## bixbyite In2O3 (space group Ia-3)
GW (G0W0@r2SCAN) results
calculated band gap: 2.85 eV
measured: band gap = 2.7 eV (cubic bixbyite, single crystal, photoemission)

## ScNi<sub>4</sub>Si (space group #65)
r²SCAN results
net magnetic moment: 0.00 μB per atom

## FeC<sub>2</sub>O<sub>4</sub>·2H<sub>2</sub>O (space group #15)
r²SCAN results
formation energy: -1.15 eV per atom

## Ti<sub>4</sub>GeSi<sub>7</sub> (101) (space group #24)
r²SCAN results
surface energy: 1.92 J/m²

## Hf<sub>2</sub>PbC MAX phase
r²SCAN results
formation energy: -0.72 eV per atom

## LiMnIrH<sub>6</sub> (space group #8)
r²SCAN results
volume: 8.0 Å³ per atom

## ZrIrSb (space group F-43m)
r2SCAN, for one domain at 0 K results
size of the longitudinal piezoelectric coefficient d along c: 0.0 pC/N

## Pr<sub>2</sub>Ni<sub>3</sub>Ge<sub>5</sub> (space group #72)
r²SCAN results
bulk modulus: 113 GPa